{"compound": "Ta6C5", "space_group": "No. 12", "system": "-1% biaxial strain in the (001) plane", "method": "DFT (PBEsol)", "V/N [Å^3/atom]": 12}
{"compound": "3R-Lu2CCl2", "system": "at 3 GPa", "method": "HSE06+D3(BJ)", "V/N [Å^3/atom]": 19}
{"compound": "Sc6Ir3Ni2Pd", "space_group": "No. 65", "method": "DFT (PBEsol)", "V/N [Å^3/atom]": 16}
{"compound": "Hf4IrAu", "space_group": "No. 123", "system": "+2% uniaxial strain along [001]", "method": "r2SCAN meta-GGA", "V/N [Å^3/atom]": 20}
{"compound": "α-carbon monoxide", "method": "r2SCAN+D3(BJ)", "remark": "doubtful: two programs disagree under rVV10", "V/N [Å^3/atom]": 21}
{"compound": "Na2ThSb2", "space_group": "No. 164", "method": "r2SCAN meta-GGA", "V/N [Å^3/atom]": 32}
{"compound": "CsKSe", "space_group": "No. 129", "method": "HSE06 hybrid DFT", "V/N [Å^3/atom]": 40}
{"compound": "magnesium orthosilicate", "space_group": "No. 122", "experimental value": "Mg2SiO4 (Pnma): volume 10.36 Å³/atom (295 K, diffraction)", "method": "r2SCAN+D3(BJ)-ATM", "V/N [Å^3/atom]": 11}
{"compound": "HfZrB4", "space_group": "Pmmm", "system": "1 + 1 superlattice", "method": "PET-MAD-S 1.6 (machine-learned potential)", "V/N [Å^3/atom]": 10}
{"compound": "BaLaPd6Au4", "space_group": "No. 71", "method": "r2SCAN meta-GGA", "V/N [Å^3/atom]": 20}
{"compound": "Sr2Cd2In6O12Te", "space_group": "No. 42", "method": "r2SCAN meta-GGA", "V/N [Å^3/atom]": 22}
{"compound": "In2ZrF6", "space_group": "No. 12", "system": "+2% uniaxial strain along [100]", "method": "PET-MAD-S 1.6 (machine-learned potential)", "V/N [Å^3/atom]": 20}
{"compound": "In4NP2As", "space_group": "No. 160", "system": "at 6 GPa", "method": "GFN1-xTB (tight binding)", "V/N [Å^3/atom]": 23}
{"compound": "BeAl2Te3Se", "space_group": "P1", "system": "-3% uniaxial strain along [100]", "method": "DFT (PBEsol)", "V/N [Å^3/atom]": 26}
{"compound": "Ba2SH2", "space_group": "P-3m1", "system": "at 6 GPa", "method": "DFT (PBEsol)", "V/N [Å^3/atom]": 22}
{"compound": "CsCuC2", "space_group": "No. 131", "system": "+1.5% uniaxial strain along [110]", "method": "r2SCAN meta-GGA", "V/N [Å^3/atom]": 28}